Compound & Space group & System & Theory & Remark & Result & experimental value \\
\hline
CsSrH₂F & P4/mmm, No. 123 & - & SOGGA & doubtful & hole effective mass m_h* harmonically averaged over directions 0.640 m_0 & - \\
MgTlF3 & Pm-3m & at 2 GPa & HSE06+BSE & - & n at 589 nm including e–h interaction 2.008 & - \\
PdCd & Pmma & - & vdW-DF-C09 & doubtful & volume 16.6 Å³ per atom & PdCd (P4/mmm): volume = 16.64 Å³/atom (diffraction) \\
ZnAl₂SeTe₃ & P1, No. 1 & [001] axis strained uniaxially by -2.25% & HSE06 & - & calculated smallest direct gap 2.495 eV & - \\
Ga₂AlBP₄ & Amm2, No. 38 & - & MACE-MPA-0 (machine-learned potential) & - & volume 18.5 Å³ per atom & - \\
Cu₂ZnPbTe₄ (copper zinc lead telluride) & I-42m, No. 121 & - & r2SCAN+SOC & - & calculated energy band gap 0.00 eV & - \\
Zr-Nb-W compound ZrNb₂W₃ & P4/mmm, No. 123 & lattice fixed to that of MoNb₂W₃ & HISS & - & density of states within about 0.2 eV of the Fermi energy 0.788 states/eV per atom & - \\
Be₃Hg₂ZnS₆ (beryllium mercury zinc sulfide) & P3m1, No. 156 & (0001) in-plane biaxial strain of -1.2% & PBEsol & - & lowest ω_opt(Γ) (< 0 if imaginary) 12.55 cm^-1 & - \\